DFT results

r2SCAN predicts that the (211) surface of cubic Th₄Ru₇Sb₆ (thorium ruthenium antimonide) (Im-3m) has a specific surface energy of 1.32 J m⁻².

r2SCAN predicts that the (101) surface of orthorhombic LaPdSn intermetallic (Pnma) (remark: on (101), with the saddle 0.87 eV below the gas) has a r2SCAN activation energy for H₂O dissociation from the gas phase of 0.00 eV.

r2SCAN gives the (011) surface of orthorhombic PbGa₂O₅ (lead gallium oxide) (Cmcm) a specific surface energy of 0.91 J m⁻².

r2SCAN predicts that tetragonal Al₂SeSi (I-42d) has a DOS effective mass of electrons m_de of 0.63 m_0, a hole DOS mass of 2.28 m_0, a minimum CB to CB+1 separation ΔE_min around the CBM of 0.00 eV, a lightest principal electron mass of 0.39 m_0, an electron effective mass in the heaviest direction of 0.46 m_0 and an energy of the lowest opposite-spin conduction state above the conduction band minimum of 0.00 eV.

r2SCAN predicts that neutral V_O in monoclinic BaBeO₄Si (Cm) has a change in total cell magnetization due to one vacancy of 0.00 Bohr magnetons.

r²SCAN+rVV10 predicts that monoclinic B₇F₅₆InSn₁₆ (Cm) has a ΔE_f of -2.70 eV atom⁻¹.

r2SCAN predicts that triclinic Cu₃FeP₁₂Si₈ (P1) has a bulk modulus K of 103 GPa.

r²SCAN+rVV10 gives monoclinic S₆SbTi₂ (C2/m) a volume per atom of 21.2 Å3/atom.

r²SCAN+rVV10 gives monoclinic C₆H₈N₄S (P2₁/c) a volumetric mass density of 1.50 g/cc, a formation energy with respect to competing phases of 116 meV/atom and an energy of cohesion of 4.70 eV atom⁻¹.

r2SCAN predicts that the (02-21) surface of CaZrO3 (R3c) has a specific surface energy of 1.55 J m⁻².

HSE06 gives Mg2SnSiP4 (I-4) a calculated smallest valence-to-conduction band separation at the same k-point of 2.34 eV and a calculated energy gap including spin-orbit interaction of 2.33 eV.

r2SCAN gives the (102) surface of CsCu4S3 (P4/mmm) a specific surface energy of 0.24 J m⁻².

r²SCANh gives trigonal CaAg₂Se₂ (calcium silver selenide) (P-3m1) a magnetization M of 0.00 μ_B/atom.

r2SCAN gives tetragonal Ag₈InAl₇S₁₆ (silver indium aluminum sulfide) (I-4) a ΔE_f of -0.87 eV atom⁻¹.

r2SCAN gives rhombohedral Ba₃W₂O₉ (barium tungsten oxide) (R-3c) a ΔE_f of -2.92 eV atom⁻¹.

r²SCAN+rVV10 gives orthorhombic BiCdClS₂ (Pnma) a magnetization M of 0.00 μ_B/atom.

HSE06 gives Na5AgGe2S7 (C2/c) a calculated electronic band gap of 2.94 eV.

an optimally tuned hybrid (PBE-based, with a spin-orbit correction) predicts that double perovskite Cs2BiCuCl6 (Fm-3m) has a calculated E_g^dir − E_g (optimally tuned hybrid) of 0.56 eV.

HSE06 predicts that orthorhombic CdInGaO₄ (cadmium indium gallium oxide) (Cmcm) has a calculated electronic band gap of 2.34 eV.

r²SCAN, against HSE06's band edges predicts that Ni_Al in rhombohedral AlPSeZn (R3m) has an E_C − E_D of 2.90 eV, an acceptor ionisation energy (E_A − E_V) of 1.16 eV and a depth of the defect's deepest level from the nearer band edge of 1.16 eV.

r2SCAN gives the (130) surface of orthorhombic Zr₄AlN₂ (zirconium aluminum nitride) (Cmcm) a r2SCAN energy change on adsorption of H₂O without dissociation of -0.90 eV.

r2SCAN predicts that cubic MgCd₃S₄ (magnesium cadmium sulfide) (P-43m) has a volume per atom of 24.7 Å3/atom.

RPBE predicts that the (110) chalcopyrite lithium gallium telluride surface (remark: relaxed again to a volume 9% larger than its try's) has a RPBE adsorption energy of C of 4.89 eV.

r²SCAN+rVV10 gives tetragonal La₅SnSe₄ (lanthanum tin selenide) (I4/m) (element: Sn) a binding energy of the most weakly bound Sn atom of 2.60 eV, an effective volume of the most weakly bound Sn atom of 21.3 Å3 and a change in total magnetic moment of the cell on removing one Sn atom of 0.00 Bohr magnetons.

r2SCAN predicts that triclinic KO₁₆ReSn₁₁Sr₃ (P1) has a ΔE_f of -1.67 eV atom⁻¹.

r2SCAN predicts that trigonal SeTe₄Zn₅ (P3m1) has a modulus of elasticity in shear of 25 GPa and an E of 65 GPa.

a hybrid's calculation of manganese's light (HSE06 ΔSCF on r²SCAN+U's structure, scaled to measurement) predicts that farringtonite (tribasic magnesium phosphate) has an E_em(Mn²⁺) of 1.998 eV.

r²SCAN+rVV10 predicts that trigonal calcium perrhenate (P-3m1) has a volumetric mass density of 5.27 g/cc, a formation energy with respect to competing phases of -134 meV/atom and an energy of cohesion of 5.83 eV atom⁻¹. In the lab, CaRe2O8 (phase not stated) shows a density of 4.94 g/cm³.

HSE06 gives Ag2CdSnTe4 (I-42m) a calculated electronic band gap of 0.59 eV.

r²SCAN+rVV10 predicts that triclinic Ag₁₆Cd₇Ge₈RhSe₂₄Te₈ (P1) has a calculated electronic band gap of 0.15 eV.

r2SCAN predicts that monoclinic Sc₂Zr₃Ge₄ (scandium zirconium germanide) (P2₁/c) has a magnetization M of 0.00 μ_B/atom.

r2SCAN gives tetragonal ScNb₂Si₂ (scandium niobium silicide) (P4/mbm) a modulus of elasticity in shear of 122 GPa and an E of 294 GPa.